Measurements on unstrained CaTiO3 (Pnma) find an electronic permittivity of 6 (from n squared). Measurements on unstrained CaTiO3 (perovskite, Pnma) find a refractive index of 2.4 (at 589 nm, mean index, synthetic) and a size of the birefringence of 0.017 (at 589 nm). r2SCAN predicts that calcium titanium trioxide (No. 148) (constrained to the CaZrO3 lattice) has a min. optical phonon freq. at Γ (imag. as negative) of 158.1 cm⁻¹, a one-third of the trace of the high-frequency dielectric tensor of 4.254, a long-wavelength index of refraction (isotropic average) of 2.062 and an extraordinary minus ordinary refractive index of -0.282. As measured, SiC (15R, R3m) at ambient pressure has a static permittivity of 9.7 (in the basal plane). r2SCAN predicts that 15R-carborundum (No. 160) (P = 10 GPa) has an εs of 9.7. PBEsol predicts that ZnAc2O4 (zinc actinium oxide) (No. 139) has an effective mass of electrons of 0.49 m_e. PBEsol+D3(BJ) gives ordered Mg0.5Hg0.5Te (No. 31) (P = 1 GPa) an atomic volume of 32.0 A^3/atom. r2SCAN gives ordered LiTa1.5Nb1.5O8 (No. 5) an effective mass of electrons of 1.64 m_e. r²SCAN+D3(BJ) predicts that ordered PtSe1.2Te0.8 (No. 156) ([11-20] axis strained by +2.25%, remaining dimensions unchanged) has a density of states N(E) averaged over approximately EF ± 0.4 eV of 0.314 states/eV per atom, a strain energy of 5.941 meV per atom and a σ (uniaxial, tension positive) of 3.773 GPa. LDA predicts that Zr3TiC (zirconium titanium carbide) (No. 221) has a density of states N(E) averaged over approximately EF ± 0.2 eV of 1.155 states/eV per atom. r2SCAN gives ZrCoNiSi2 (zirconium cobalt nickel silicide) (No. 119) (+1% [001] uniaxial strain) a magnetization M of 0.26 μB per atom. PBEsol predicts that Cu5InP (copper indium phosphide) (No. 123) has an atomic volume of 13.4 A^3/atom. r2SCAN predicts that Ti2CO (No. 123) has a theoretical bandgap energy of 0.00 eV. When NiTiO3 (R-3) is measured, the formation enthalpy is -1202 kJ/mol (298 K, Kubaschewski's thermochemical tables). r2SCAN gives ilmenite-type nickel titanium trioxide (remark: not the ground state) an enthalpy of formation of -2.48 eV per atom. MS2 gives LiBaTlSb2 (lithium barium thallium antimonide) (No. 119) (remark: doubtful: it includes the strain energy of another functional's geometry) an enthalpy of formation of -0.62 eV per atom. r²SCAN+SOC predicts that In2NSb (No. 156) has an atomic volume of 22.9 A^3/atom. r2SCAN gives GaAl4P2N3 (No. 5) an orientationally averaged effective hole mass (harmonic average) of 1.644 m_e, a highest phonon frequency at q = 0 for the cell used in the calculation of 649.5 cm⁻¹ and an energy of mixing ΔE_mix (reference states: GaAl4P5 and GaAl4N5, both in space group I-4) of 187.1 meV per atom. HSE06 gives PbSi3 (Fmm2) (on the lattice of SnSi3) (remark: doubtful) a theoretical minimum vertical band gap of 0.591 eV. GW (G₀W₀@HSE06) predicts that BaLaF5 (barium lanthanum fluoride) (No. 15) has a theoretical bandgap energy of 10.88 eV.